Computed values

monoclinic KTl2InBr4 (P2/m), -0.8% biaxial strain parallel to (100)
functional: GGA-PBEsol
strain-induced change in total energy: 0.226 meV per atom
⟨σ∥⟩ (tension positive): -0.129 GPa

Ta8Co3C (P422)
functional: MACE-MPA-0 (machine-learned potential)
heat of formation: -0.17 eV atom⁻¹

monoclinic BaSrAu4Ag2Zn4 (C2/m), P = 1.5 GPa
functional: GGA-PBEsol
remark: without LO-TO splitting
highest optical phonon frequency at Γ: 189 cm-1

MnS2 (R-3m)
functional: rVV10
net magnetic moment μ: 0.98 μB per atom

orthorhombic ordered Ba0.75Ca0.25Te (Cmmm)
functional: r²SCAN
unit-cell parameter a: 9.768 Å
b-axis length: 13.81 Å
lattice parameter c: 4.883 Å
ρ: 4.853 g cm⁻³
average distance from each atom to its closest neighbor: 3.395 Å

rhombohedral LiY4Zn2Al (R-3m)
functional: HSE
calculated band gap Eg: 0.00 eV

tetragonal La5ScIn2N2 (I4/mmm)
functional: r2SCAN+SOC
average DOS within approximately ±0.2 eV of the Fermi level: 0.503 states/eV per atom

cubic MnIrPtAl (F-43m)
functional: r²SCAN
average DOS within approximately ±0.2 eV of the Fermi level: 0.310 states/eV per atom
mean carrier speed at the Fermi energy: 5.921 10⁵ m/s
largest atomic spin magnetic moment: 3.994 μB

monoclinic Ca2AlGaTa2O10 (C2)
functional: GGA-PBEsol
remark: doubtful: the cell and its end members may not have kept one structure
alloy formation enthalpy from the C2/c parent compounds CaAlTaO5 and CaGaTaO5: 0.438 meV per atom

trigonal Y2AlGaW2O12 (P-3)
functional: r²SCAN
calculated smallest valence-to-conduction band gap at the same k-point: 3.824 eV

ZnGa2Se4 (P-42m)
functional: r²SCAN
heat of formation: -0.76 eV atom⁻¹

monoclinic NaLiAg2Sr2S4 (Cm)
functional: GGA-PBEsol
heat of formation: -1.27 eV atom⁻¹

rhombohedral Sr3Sc4O9 (R3)
functional: rVV10
calculated smallest valence-to-conduction band gap at the same k-point: 3.441 eV

9R-ZnS
functional: r²SCAN
volume: 19.6 Å^3/atom
lab value: ZnS (10-layer polytype, P63mc): volume 19.76 Å³/atom (diffraction)

zinc-blende GaSb (F-43m), -1.5% biaxial strain in the (110) plane
functional: GGA-PBEsol
lowest zone-centre optic mode frequency (negative when imaginary): 223.1 cm-1
direction-averaged lattice contribution to the thermal conductivity at 300 K: 31.77 W/(m·K)
average lattice thermal conductivity of the isotopically pure crystal at 300 K: 32.68 W/(m·K)
lab value: unstrained GaSb (zincblende, F-43m): thermal conductivity 33 W/(m K) (298 K)

monoclinic CuAu2Ag6Sn3 (C2/m)
functional: GGA-PBEsol
polycrystalline transverse sound velocity: 1.472 km/s
Debye temperature from elastic constants: 190.0 K